DFT results

r2SCAN+rVV10 fit to orders, mean field run on Br₂ClCr₃Se₃ (space group P31m), transition: Curie finished: mean-field Curie temperature by the fit to orders = 462 K
r2SCAN+U run on Ba₂Co₂O₅ (space group Ama2) finished: calculated least direct gap = 2.17 eV
hybrid DFT (HSE06) run on thallium monosulfide (TlS) (space group C2) finished: calculated band gap = 1.74 eV; vs experiment: band gap 0.9 eV (thermal gap from electrical transport)
DFT (r2SCAN) run on H₅HfV₂ (space group R3) finished: density = 7.98 g/cm³, energy above competing phases = 54 meV/atom, cohesive energy = 3.73 eV/atom, states at Fermi level = 0.41 per eV per atom
DFT (PBE) run on Au₄Mg (space group I4/m) finished: volume = 17.9 Å³/atom
DFT (PBE) run on demartinite (potassium hexafluorosilicate) (space group P6₃mc) finished: volume = 15.1 Å³/atom; vs experiment: volume 14.16 Å³/atom (diffraction)
hybrid DFT (HSE06) run on BaLuCuSeS2 (space group Cmcm) finished: calculated band gap = 1.97 eV
DFT (PBE) run on BiNYb₃ (space group Pm-3m) finished: volume = 22.9 Å³/atom
r2SCAN+U run on NaLi2FeF6 (space group Fm-3m) finished: formation energy = -2.67 eV/atom
r2SCAN+rVV10 run on scandium chloride (ScCl₃) (space group R-3) finished: density = 2.46 g/cm³, cohesive energy = 4.55 eV/atom; vs experiment: density 2.4 g/cm³ (298 K), cohesive energy 4.45 eV per atom (heats of formation)
PBE force theorem, Monte Carlo run on CoIrMnSi (space group F-43m), transition: Curie finished: Curie temperature by the force theorem = 1030 K
r2SCAN+U run on LiO₅V₂ (space group C2) (remark: the magnetic order is undecided) finished: largest atomic moment = 0.76 μB, magnetisation = 0.12 T, lead of parallel spins over the best other order = 0.0 meV per magnetic atom